Task: estimate the r²SCAN+D3(BJ) result for 1T-NbSe2 (space group P-3m1) (ε_[1-100] = -0.75%, uniaxial) (remark: without LO-TO splitting).
Answer: ω_max(Γ) 312 cm-1

Q: What does DFT (LDA) give for YScPdPt (space group Amm2) (same cell size and shape as YScPdCu)?
A: The density of electronic states g(E) within roughly 0.2 eV on either side of the Fermi level is 0.720 states/eV per atom and the mean Fermi velocity ⟨vF⟩ is 4.068 10⁵ m/s.

Task: estimate the r²SCAN+D3(BJ) result for HfTa2N (space group P4/nmm).
Answer: density of electronic states g(E) within roughly 0.2 eV on either side of the Fermi level 0.602 states/eV per atom

Task: estimate the TM result for TiVInC (space group P63mc).
Answer: V/N 13.9 Å^3/atom

Q: What does MACE-MPA-0 (machine-learned potential) give for CaNiCuSi2 (space group I-4m2) (remark: without LO-TO splitting)?
A: The ω_max(Γ) is 338 cm-1.

Task: estimate the rev-vdW-DF2 result for TiSi (space group Cmcm) (remark: doubtful: it includes the strain energy of another functional's geometry).
Answer: heat of formation -0.75 eV per atom
In the lab, TiSi (Pnma) shows a formation enthalpy of -159 kJ/mol.

Q: What does DFT (LDA) give for LaPdMnGe2 (space group I-4m2) (at 20 gigapascals) (remark: doubtful)?
A: The V/N is 15.6 Å^3/atom.

Q: What does DFT-PBEsol give for MnAlSn (space group Pnma) ((001) in-plane biaxial strain of +1.6%)?
A: The lowest zone-centre optic mode frequency (negative when imaginary) is 94.56 cm-1.

Task: estimate the optPBE-vdW result for CaMg2As2O8 (space group P-3).
Answer: heat of formation -2.27 eV per atom

Task: estimate the DFT-r2SCAN result for RbLiS (space group P-6m2) (same cell size and shape as RbLiSe).
Answer: calculated minimum vertical band gap 2.644 eV

Q: What does SOGGA give for YScAl4 (space group F-43m)?
A: The V/N is 18.8 Å^3/atom.

Q: What does DFT-HSE06 give for Sr2GeSe4 (space group Ama2) (-1.5% biaxial strain in the (001) plane)?
A: The calculated energy gap is 2.65 eV.
Measurements on unstrained Sr2GeSe4 (Ama2) find a band gap of 2.0 eV (optical).

Task: estimate the PBEsol+D3(BJ) result for GaAl3BAs5 (space group R3m) (remark: doubtful: it includes the strain energy of another functional's geometry).
Answer: heat of formation -0.14 eV per atom

Q: What does DFT-HSE06 give for PbBi2HfO6 (space group R3)?
A: The calculated energy gap is 3.37 eV.

Task: estimate the DFT-r2SCAN result for SrThBr6 (space group R-3).
Answer: lowest zone-centre optic mode frequency (negative when imaginary) 36.84 cm-1, average high-frequency dielectric constant 3.155, direction-averaged n(0) 1.776 and signed birefringence (nε − nω) 0.007

Task: estimate the AM05 result for MgV2Ga4 (space group I4/mmm).
Answer: V/N 15.2 Å^3/atom

Q: What does rVV10 give for NaTaOCl4 (space group C2)?
A: The heat of formation is -1.99 eV per atom.

Q: What does DFT-HSE06 give for Sc3Cu2Zn (space group P4/mmm) (ε_[110] = +0.5%, uniaxial) (remark: without LO-TO splitting)?
A: The ω_max(Γ) is 237 cm-1.

Q: What does PET-OMAD-S (machine-learned potential) give for Ca4La4IrRu (space group I4/mmm)?
A: The θD^el is 170.6 K.

Task: estimate the DFT-PBEsol result for TiCrRu2Ir4 (space group P4/mmm).
Answer: shear sound speed (polycrystalline) 3.416 km s⁻¹ and θD^el 473.4 K

Q: What does DD-r²SCANH give for ordered Bi2Te1.5S1.5 (space group Pmn21)?
A: The calculated energy gap is 1.21 eV.
In experiments on Bi2Te1.5S1.5 (alloy, R-3m), the band gap is 0.2 eV (ARPES at 10-80 K).

Q: What does DFT-HSE06 give for Rb3KSe2 (space group P-4m2)?
A: The density is 2.963 g cm⁻³, the mean nearest-neighbour distance is 3.447 angstrom, the cell parameter a is 5.643 angstrom, the unit-cell parameter c is 7.980 angstrom and the mean Se-site bond distance (CN = 8) is 3.456 angstrom.

Task: estimate the DFT-PBEsol result for Ca2Ga4Se3S5 (space group Pm).
Answer: heat of formation -1.09 eV per atom

Task: estimate the PET-OMat-S (machine-learned potential) result for MnMgC2O6 (space group R-3) (remark: without LO-TO splitting).
Answer: ω_max(Γ) 1404 cm-1

Q: What does SevenNet-0+D3(BJ) (machine-learned potential) give for Sc2YAl2N5 (space group R3m)?
A: The second-order elastic constant C44 is 116.1 GPa, the Hill-averaged Poisson ratio is 0.328, the polycrystalline longitudinal sound velocity is 8.832 km s⁻¹, the shear sound speed (polycrystalline) is 4.467 km s⁻¹ and the θD^el is 676.3 K.

Task: estimate the DFT-HSE06 result for GaSbO4 (space group C2/m) (on the lattice of ScSbO4).
Answer: calculated minimum vertical band gap 2.385 eV

Task: estimate the optB88-vdW result for LaAlSe2 (space group Pmn21).
Answer: direction-averaged hole mass mh (harmonic mean) 0.367 m0

Q: What does DFT-HSE06 give for CaCu2P (space group I-4m2)?
A: The V/N is 18.6 Å^3/atom.

Q: What does PET-MAD-S 1.6 (machine-learned potential) give for Sc5Ga3N8 (space group R-3m)?
A: The bulk modulus K is 221 GPa.

Q: What does LAK give for NaLiZrSe3 (space group C2/m) (remark: doubtful: it includes the strain energy of another functional's geometry)?
A: The heat of formation is -1.48 eV per atom.

Task: estimate the DD-RSH-CAM result for Y6WO12 (space group R-3) (ε_[0001] = -1.2%, uniaxial).
Answer: calculated energy gap 5.98 eV

Task: estimate the SOGGA11 result for CaAuSb (space group Amm2).
Answer: density of electronic states g(E) within roughly 0.4 eV on either side of the Fermi level 0.296 states/eV per atom